Simulation summary

Task: estimate the r2SCAN meta-GGA result for ordered Cs0.25Rb0.75Sr0.5Ca0.5As (Fmm2).
Answer: mean electron mass 0.25 m_e

Q: What does r2SCAN+rVV10 give for the Zr-Cu-Ni-Ga compound ZrCu3NiGa (R3m) (remark: doubtful: the cell and its end members may not have kept one structure)?
A: The energy of mixing from ZrNi4Ga and ZrCu4Ga in the F-43m structure is -45.20 meV/atom.

Task: estimate the HISS result for PbSi5C6 (Pmm2).
Answer: bulk modulus 221 GPa

Task: estimate the r2SCAN meta-GGA result for the scandium titanium phosphide ScTiP2 (R-3m) (at 10 GPa).
Answer: change in volume -6.934 %

Q: What does HSE06 hybrid DFT give for MgLu3O (Pm-3m) (remark: without LO-TO splitting)?
A: The top optical phonon is 352 cm-1.

Task: estimate the r2SCAN+SOC result for Mg6Ga3Si2Ge (C2) (-2.4% biaxial strain in the (001) plane, other dimensions held).
Answer: density of states within about 0.4 eV of the Fermi level 0.172 states/eV per atom, energy relative to the unstrained cell 12.62 meV/atom and mean in-plane stress, positive in tension -4.617 GPa

Q: What does HSE06 hybrid DFT give for the rubidium lanthanum mercury bromide RbLaHgBr6 (P312) (at 1 GPa)?
A: The lattice constant a is 7.430 Å, the lattice constant c is 7.128 Å, the density is 4.407 g/cm³, the mean distance to the nearest neighbour is 2.892 Å and the mean distance from the Rb site to its 6 nearest neighbours is 3.374 Å.

Q: What does HSE06 hybrid DFT give for AsGaOZn (Pca21)?
A: The volume is 16.7 Å³/atom.

Task: estimate the GGA-PBEsol result for the zirconium vanadium tungsten nitride Zr4VWN6 (C2/m) (remark: not the ground state).
Answer: net moment 0.13 μB/atom

Task: estimate the DFT-LDA result for the sodium magnesium vanadium oxide NaMgVO4 (Cmcm).
Answer: theoretical band gap 3.53 eV

Q: What does GGA-PBEsol give for AsBa3Na3Sb2 (P-62m) (remark: without LO-TO splitting)?
A: The top optical phonon is 176 cm-1.

Q: What does PET-OMat-S (machine-learned potential) give for ordered Cu2Sn0.5Ge0.5S3 (Cm)?
A: The volume is 19.6 Å³/atom.

Task: estimate the GGA-PBEsol result for the magnesium silver indium telluride MgAgInTe3 (Cm).
Answer: elastic Debye temperature 162.0 K

Q: What does r2SCAN+rVV10 give for the Fe-Pd-Al compound Fe2PdAl3 (P-3m1)?
A: The density of states within about 0.4 eV of the Fermi level is 0.483 states/eV per atom and the energy of mixing from FeAl and PdAl in the Pm-3m structure is -8.079 meV/atom.

Q: What does SevenNet-l3i5+D3(BJ) (machine-learned potential) give for GeP4PbZn2 (I-4)?
A: The energy of formation is -0.06 eV/atom.

Task: estimate the MACE-MPA-0 (machine-learned potential) result for C54-Si2Ti (-3.6% (001) biaxial strain, out-of-plane dimension fixed) (remark: without LO-TO splitting).
Answer: top optical phonon 459 cm-1

Task: estimate the optPBE-vdW result for NbSn2PtSe8 (P2/m).
Answer: energy of formation -0.41 eV/atom

Q: What does r2SCAN+rVV10 give for ordered Hf0.5Zr0.5IrAs (P-4m2)?
A: The hole mass (harmonic mean over directions) is 0.145 m_e.

Task: estimate the HSE06 hybrid DFT result for ordered Zr0.5Ti1.5Ge (I4mm).
Answer: energy of formation -0.69 eV/atom

Q: What does HSE06 hybrid DFT give for the scandium gallium aluminum nitride ScGaAlN3 (P63mc)?
A: The theoretical band gap is 4.19 eV.

Q: What does GGA-PBEsol give for the Sr-Pt-Ag compound SrPt2Ag3 (P6/mmm)?
A: The energy of formation is -0.27 eV/atom.

Q: What does GGA-PBEsol give for SSeSn3 (Cmcm)?
A: The energy of formation is -0.23 eV/atom.

Task: estimate the r2SCAN+rVV10 result for the barium lanthanum ruthenium oxide Ba2LaRuO6 (P-1) (+1% (100) biaxial strain, out-of-plane dimension fixed) (remark: not the ground state).
Answer: largest spin moment on one atom 1.824 μB, energy relative to the unstrained cell 2.834 meV/atom and mean in-plane stress, positive in tension 2.850 GPa
Measurements on unstrained Ba2LaRuO6 (P-1) find an ordered moment of 1.96 μB (powder, for Ru, neutron diffraction).

Q: What does r2SCAN meta-GGA give for the Ag-Pt-Ga compound AgPt2Ga (I4/mmm)?
A: The energy of formation is -0.34 eV/atom.

Q: What does PET-MAD-S 1.6 (machine-learned potential) give for the Ag-Zn-Ga compound AgZn2Ga (R3m) ([1-100], [11-20] shear strain component = +3.38%)?
A: The lowest optical phonon at the zone centre (negative if imaginary) is 52.01 cm⁻¹.

Q: What does r2SCAN+D3(BJ) give for Br4O4Sc3V (Fmm2)?
A: The mean distance from V to its 4 nearest neighbours is 2.063 Å.

Q: What does r2SCAN meta-GGA give for the In-Ag-Sn compound InAgSn8 (C222)?
A: The theoretical band gap is 0.00 eV.

Q: What does GGA-PBEsol give for Sn5Se3Te2 (C2/m)?
A: The lowest optical phonon at the zone centre (negative if imaginary) is 24.07 cm⁻¹.

Task: estimate the DFT-LDA result for Al2As2Ga3N3 (R3m).
Answer: density of states within about 0.2 eV of the Fermi level 0.126 states/eV per atom

Task: estimate the evGW0@r2SCAN result for BeCd2Te3 (P3m1) (-2.4% biaxial strain in the (0001) plane).
Answer: theoretical smallest direct gap 1.999 eV

Q: What does r2SCAN+D3(BJ) give for ordered CdGe0.5Si0.5N2 (I-4)?
A: The static permittivity is 11.0.

Q: What does r2SCAN meta-GGA give for trirutile O6Ta2Zn?
A: The hole mass (harmonic mean over directions) is 1.888 m_e.